Simulation summary

## MgZnGe2O6 (R3)
HSE06@PBE results
computed minimum direct band gap: 5.278 eV

## Ag2VNbO6 (Fm-3m), on the lattice of Na2VNbO6
B3LYP results
computed minimum direct band gap: 1.829 eV

## Al2AsSb (R3m), +2.4% biaxial strain in the (10-10) plane, other dimensions held
PBE0@PBE results
computed minimum direct band gap: 1.393 eV

## InGa5Te6 (Cm)
LDA results
computed minimum direct band gap: 0.364 eV

## SnBiSbTe4, two-dimensional structure, +2% uniaxial strain in its plane, at right angles to a shortest lattice vector
HSE06@PBE results
computed minimum direct band gap: 1.067 eV

## fluorite-type silicon dioxide
GW (G₀W₀@PBE) results
computed minimum direct band gap: 3.598 eV
expt.: SiO2 (P42/mnm): optical gap = 8.75 eV (single crystal, 290 K, optical absorption threshold)

## TaNbO5 (Pmc2_1), -2.25% biaxial strain in the (001) plane
GGA-PBEsol results
computed minimum direct band gap: 2.791 eV

## BiOF (R-3m), -1.2% biaxial strain in the (0001) plane
WC results
computed minimum direct band gap: 3.058 eV
expt.: unstrained BiOF (P4/nmm): band gap = 3.93 eV (powder, diffuse reflectance)